| crystal | symmetry | case | experiment | method | result |
|---|---|---|---|---|---|
| PdIn | R-3m | tin dopant on an indium site, sublattice concentration 1/16 | - | DFT-PBEsol | near-Fermi-level density of states (DOS, window half-width ≈ 0.4 eV) 0.391 states/eV per atom |
| MgZn₂O₃(010) surface | Imm2 | 9.7 Å thin film | MgZn2O3 (alloy, P63mc): band gap = 3.99 eV (film, optical transmission) | HSE06@PBE | calculated lowest direct bandgap 3.546 eV |